Calculated properties

Crystal  Symmetry  Case  Functional  Volume [A^3/atom]  expt.
potassium scandium niobium oxide (KScNb2O6)  Amm2, orthorhombic  -  DFT-PBEsol  12.8  -
rutile-type CuF2  P42/mnm, tetragonal  -  SevenNet-0 (machine-learned potential)  11.6  CuF2 (P21/c): volume 11.45 Å³/atom (diffraction)
Na2Co3PdO6  C2/m  -  PBE+U  14.5  -
zirconium titanium nitride (Zr2Ti3N5)  R-3m, rhombohedral  ε_biax = -1.5% in the (0001) plane  MACE-MPA-0 (machine-learned potential)  10.4  -
LiOH  P4/nmm, tetragonal  ε_[100] = -1.5%, uniaxial  PBE+D3(BJ)  8.3  unstrained LiOH (P4/nmm): volume 9.08 Å³/atom (diffraction)
SiO2  P6222  -0.5% uniaxial strain along [0001]  BKS (force field)  13.8  unstrained SiO2 (P6222): volume 13.23 Å³/atom (diffraction)
barium calcium hafnium oxide (BaCaHf2O6)  P4/mmm, tetragonal  -  MACE-MPA-0 (machine-learned potential)  14.3  -
titanium zirconium oxide (Ti3ZrO8)  P-4m2, tetragonal  -  PET-MAD-S 1.6 (machine-learned potential)  10.2  -
cesium vanadium fluoride (CsV2F7)  C2/c, monoclinic  -  PBE+U  16.5  -
ThRh2Si2  I4/mmm  -1.2% biaxial strain in the (100) plane  DFT-PBEsol  16.5  -
Ni-Al compound NiAl2  I4/mmm, tetragonal  -  DFT-PBE  13.5  -
Pb-Sn compound PbSn  R-3m, rhombohedral  ε_biax = +3% in the (10-10) plane  DFT (LDA)  27.4  -
tantalum molybdenum carbide (TaMoC2)  P-6m2, hexagonal  -  DFT-PBEsol  12.3  -
GeSi3  P3m1, trigonal  -  DFT-PBEsol  20.6  -
titanium germanide (TiGe)  F-43m, cubic  -  DFT (r2SCAN)  24.7  -
cubic TiPbO3  Pm-3m, cubic  under an applied pressure of 4 GPa  DFT-PBEsol  11.8  TiPbO3 (P4mm) at ambient pressure: volume 12.62 Å³/atom (298 K, diffraction)
W2Nb2As3P5  Cm, monoclinic  ε_[010] = -1%, uniaxial  DFT (r2SCAN)  16.1  -
aluminum gallium arsenide (AlGaAs2)  Pmn21, orthorhombic  -  GFN1-xTB (tight binding)  22.8  -
Th-Al compound Th3Al2  P4/mbm, tetragonal  ε_biax = +3% in the (001) plane  PET-MAD-S 1.6 (machine-learned potential)  27.8  -
trigonal Te  P3121  -  DFT (LDA)  32.1  volume 33.94 Å³/atom (diffraction)
Ni-Cu-Zn compound NiCu2Zn  P4/mmm, tetragonal  ε_biax = +1% in the (001) plane  PET-MAD-S 1.6 (machine-learned potential)  11.6  unstrained NiCu2Zn (P4/mmm): volume 12.01 Å³/atom (diffraction)
lithium fluoride (LiF)  F-43m, cubic  -  r2SCAN+D3(BJ)  9.9  LiF (Fm-3m): volume 8.17 Å³/atom (diffraction)
zirconium tantalum silicide (Zr3Ta2Si3)  P63/mcm, hexagonal  -  DFT (r2SCAN)  17.8  -
CsFeS2  Immm  +1.5% biaxial strain in the (001) plane  SevenNet-0 (machine-learned potential)  30.0  unstrained CsFeS2 (Immm): volume 28.79 Å³/atom (diffraction)